DFT results

* SiTeO5 (Pnma): r²SCAN+rVV10 ΔH_f -1.9 eV atom⁻¹
* Bi2NiO5 (P-1): r²SCAN+U+rVV10 mass per unit volume 9.11 g/cm^3, energy above the convex hull of competing phases 47 meV atom⁻¹
* CoO2 (Fd-3m): r²SCAN+U mass per unit volume 4.90 g/cm^3, energy above the convex hull of competing phases 241 meV atom⁻¹
* BaCu3O4 (Cmmm): DFT-HSE06 ΔH_f -1.2 eV atom⁻¹
* monoclinic WO2 (P21/c), no spin: DFT-r2SCAN V/N 11 Å^3/atom [experiment: WO2 (P21/c): volume 11.09 Å³/atom (diffraction)]
* Mn4PtAl2B4O12 (I-42m), (310) surface: r²SCAN+U surface energy γ 1.2 J m-2
* Y2Zn2TaN5 (C2/m): DFT-r2SCAN ΔH_f -1.1 eV atom⁻¹
* Ba4FeNbO8 (P21/c): r²SCAN+U shear modulus 37 GPa, elastic modulus (E) 95 GPa
* Pd5Ag2Si3 (P1): DFT-r2SCAN mass per unit volume 9.27 g/cm^3, energy above the convex hull of competing phases 43 meV atom⁻¹, E_coh 4.49 eV atom⁻¹, N(E_F) 0.19 per eV per atom
* Fe4Co4C (I4/mmm), (312) surface: DFT-r2SCAN surface energy γ 2.4 J m-2
* Sc2ZrFe2Ru4Sb3 (I4/mmm): DFT-PBEsol (remark: the magnetic order is undecided) largest local moment 0.78 Bohr magnetons, saturation magnetisation μ_0M_s 0.00 T, magnitude of the spin polarisation P at the Fermi energy 0.00 %, min(E_non-FM) − E_FM -1 meV per magnetic atom
* LiBa2Ge3 (P6/mmm): DFT-r2SCAN net magnetic moment μ 0.0 μB/atom